First-principles data

LaGe (space group #11) by r²SCAN+D3(BJ) => computed band gap 0.00 eV [observed: LaGe (Pnma): band gap 0 eV (a metal, no gap)]
WRu3CoSi5 (space group P4mm), (110) surface, 8.2 Å film by hybrid DFT (HSE06) => computed band gap 0.00 eV
GdMnSb2O8 (space group #3) by PBEsol+U => computed band gap 0.64 eV
PbFCl-type YSF, (100) facet, film 20.5 angstroms in thickness by DFT (r2SCAN) => computed band gap 1.96 eV